First-principles data

1. Pt4 Sn1 (space group P4/m): r²SCAN average volume per atom 16.1 A^3/atom
2. Co2 Mn1 Sb1 (space group Cmcm): r²SCAN average volume per atom 15.4 A^3/atom
3. Lu2 O7 Si2 (space group Fd-3m): r²SCAN average volume per atom 9.8 A^3/atom [experiment: Lu2 O7 Si2 (C2/m): volume 12.51 Å³/atom (293 K, diffraction)]
4. C4 Co1 Sc3 (space group Immm): r²SCAN average volume per atom 11.1 A^3/atom [experiment: volume 11.11 Å³/atom (293 K, diffraction)]
5. Ba1 F48 Pd8 Zn7 (space group R-3): r2SCAN0 average volume per atom 12.5 A^3/atom
6. Ca2 I1 Sb1 (space group R-3m): r2SCAN+rVV10 average volume per atom 34.1 A^3/atom
7. NiCu2Au5 (space group Pbam): r²SCAN average volume per atom 15.2 A^3/atom
8. Cs2 P2 Si1 (space group Ibam): HSE06 average volume per atom 33.6 A^3/atom [experiment: volume 32.66 Å³/atom (diffraction)]